Calculated properties

- tetragonal CuAuSn (space group I4/mmm), +3% biaxial strain parallel to (001), zero out-of-plane strain: HSE06 DOS near E_F (about ±0.2 eV) 0.270 states/eV per atom, strain energy per atom 19.74 meV atom⁻¹, mean in-plane stress (negative in compression) 5.212 GPa
- GeSn8C (space group R3m): MS-PBEl DOS near E_F (about ±0.2 eV) 0.210 states/eV per atom
- orthorhombic La₂YBiTe₂ (space group Imm2), uniaxial strain ε = +1.2% along [001]: r2SCAN DOS near E_F (about ±0.2 eV) 0.548 states/eV per atom, strain energy per atom 0.842 meV atom⁻¹, uniaxial normal stress (compression negative) 0.653 GPa
- tetragonal Ba₂TaGeO₆ (space group P4/mmm), in the Ba₂TaSnO₆ lattice: MS-PBEl DOS near E_F (about ±0.2 eV) 0.080 states/eV per atom
- hexagonal Sc₃O (space group P6₃22), biaxially strained by +1.5% in the (0001) plane: r2SCAN DOS near E_F (about ±0.2 eV) 1.246 states/eV per atom, strain energy per atom 4.530 meV atom⁻¹, mean in-plane stress (negative in compression) 2.730 GPa
- tetragonal TiV₂N (space group P4/nmm), in the ZrV₂N lattice: OFR2 DOS near E_F (about ±0.2 eV) 0.850 states/eV per atom
- NpTe (space group Fm-3m): LDA+SOC DOS near E_F (about ±0.2 eV) 3.551 states/eV per atom, maximum site-projected spin moment 3.321 Bohr magnetons, max. abs. orbital moment on a single atom 3.417 Bohr magnetons
- Sc2FeVO6 (space group R3), -2.4% biaxial strain in the (0001) plane: optB86b-vdW DOS near E_F (about ±0.2 eV) 0.953 states/eV per atom, spin polarisation of the electronic states near the Fermi level -2.19 %, maximum site-projected spin moment 3.355 Bohr magnetons
- cubic Mn₃Sn (space group Pm3̄n): PBEsol+SOC (remark: not the ground state) DOS near E_F (about ±0.2 eV) 0.900 states/eV per atom, maximum site-projected spin moment 3.386 Bohr magnetons, max. abs. orbital moment on a single atom 0.012 Bohr magnetons [experiment: Mn3Sn (P63/mmc): ordered moment 2.54 μB (single crystal, for Mn, single-crystal neutron diffraction at 300 K)]
- hexagonal Cd₂WNbN₄ (space group P6̄m2), under 5 GPa pressure: WC DOS near E_F (about ±0.2 eV) 0.351 states/eV per atom
- trigonal SnHf₂S₅Te (space group P3m1): r2SCAN+D3(BJ) DOS near E_F (about ±0.2 eV) 0.261 states/eV per atom
- monoclinic K₂N₂Cl (space group C2/m), uniaxial strain ε = +2.25% along [100]: r2SCAN DOS near E_F (about ±0.2 eV) 0.539 states/eV per atom, strain energy per atom 0.735 meV atom⁻¹, uniaxial normal stress (compression negative) 0.470 GPa
- rhombohedral Sc₄AgNi₂Li (space group R3̄m): r2SCAN+rVV10 DOS near E_F (about ±0.2 eV) 0.683 states/eV per atom
- Na2Cd2GeSn (space group P-6m2), on the lattice of Na2Zn2GeSn: PBEsol+SOC DOS near E_F (about ±0.2 eV) 0.305 states/eV per atom
- monoclinic Fe₂Pt₃Ni₂ (space group Cm): vdW-DF-C09 DOS near E_F (about ±0.2 eV) 1.057 states/eV per atom, spin polarisation of the electronic states near the Fermi level -50.10 %, maximum site-projected spin moment 2.931 Bohr magnetons
- rhombohedral Ag₃Au₃O₄ (space group R3̄m): TASK DOS near E_F (about ±0.2 eV) 0.697 states/eV per atom
- cubic WPt₇ (space group Fm3̄m): LAK (remark: doubtful) DOS near E_F (about ±0.2 eV) 1.248 states/eV per atom
- orthorhombic Mo₃CAs (space group Cmcm), biaxially strained by +1.5% in the (001) plane: PBEsol DOS near E_F (about ±0.2 eV) 0.758 states/eV per atom, strain energy per atom 6.882 meV atom⁻¹, mean in-plane stress (negative in compression) 5.189 GPa
- Ta5Mn (space group Cmmm), -1.5% biaxial strain in the (001) plane: SCAN+rVV10 DOS near E_F (about ±0.2 eV) 0.959 states/eV per atom
- monoclinic CoTi₂S₄ (space group C2/m), under 6 GPa pressure: PBEsol DOS near E_F (about ±0.2 eV) 0.541 states/eV per atom
- tetragonal Ni₄Cu₃ (space group I4/mmm), biaxially strained by -1.5% in the (001) plane: HSE06 DOS near E_F (about ±0.2 eV) 0.373 states/eV per atom, spin polarisation of the electronic states near the Fermi level -44.93 %, maximum site-projected spin moment 0.932 Bohr magnetons
- cubic VHg (space group Pm3̄m): WC (remark: not the ground state) DOS near E_F (about ±0.2 eV) 1.498 states/eV per atom, average Fermi velocity 2.658 10⁵ m/s, spin polarisation of the electronic states near the Fermi level 18.55 %, maximum site-projected spin moment 1.688 Bohr magnetons
- PtTi2Se2Te4 (space group P-6m2), on the lattice of PtMo2Se2Te4: HSE06 DOS near E_F (about ±0.2 eV) 0.315 states/eV per atom
- trigonal Pd₂AuTe₆ (space group P3̄1m), biaxially strained by +1.2% in the (0001) plane: r2SCAN+rVV10 DOS near E_F (about ±0.2 eV) 0.501 states/eV per atom, strain energy per atom 2.501 meV atom⁻¹, mean in-plane stress (negative in compression) 1.394 GPa
- hexagonal RuI₃ (ruthenium triiodide) (space group P6₃/mcm): PBEsol+SOC DOS near E_F (about ±0.2 eV) 1.009 states/eV per atom
- trigonal Ru₆PtNi₂ (space group P3̄m1), under 1.5 GPa pressure: r2SCAN+SOC DOS near E_F (about ±0.2 eV) 1.227 states/eV per atom
- tetragonal Nb₅Se₄ (space group I4/m): r2SCAN DOS near E_F (about ±0.2 eV) 0.513 states/eV per atom, arithmetic mean of the Voigt and Reuss shear moduli 54.77 GPa, aggregate Young's modulus Y (VRH) 142.8 GPa, elastic stiffness c11 172.5 GPa, elastic stiffness c12 116.2 GPa, elastic stiffness c13 76.63 GPa
- trigonal HgAsN (space group P3m1): LDA DOS near E_F (about ±0.2 eV) 0.170 states/eV per atom, average Fermi velocity 4.381 10⁵ m/s
- orthorhombic LaAuInGa₂ (space group Imm2): PBEsol DOS near E_F (about ±0.2 eV) 0.282 states/eV per atom
- tetragonal Ta₈Pt (space group I4/mmm): r2SCAN DOS near E_F (about ±0.2 eV) 0.710 states/eV per atom
- hexagonal close-packed nickel, uniaxial strain ε = -1.5% along [0001]: WC DOS near E_F (about ±0.2 eV) 2.008 states/eV per atom, average Fermi velocity 2.096 10⁵ m/s, spin polarisation of the electronic states near the Fermi level -82.88 %, maximum site-projected spin moment 0.658 Bohr magnetons [experiment: unstrained Ni (Fm-3m): ordered moment 0.6 μB (for Ni, reduced to saturation at 0 K)]
- tetragonal Nb₇Sn (space group I4/mmm), +2.4% biaxial strain parallel to (110), zero out-of-plane strain: LDA DOS near E_F (about ±0.2 eV) 1.272 states/eV per atom